GaC3H7S2 (P-1): calculated and measured properties

### Volume
| source | value | notes |
|---|---|---|
| lab | 11.56 Å³/atom | 180 K, diffraction |
| r2SCAN+rVV10 | 11.06 Å³/atom | calculated |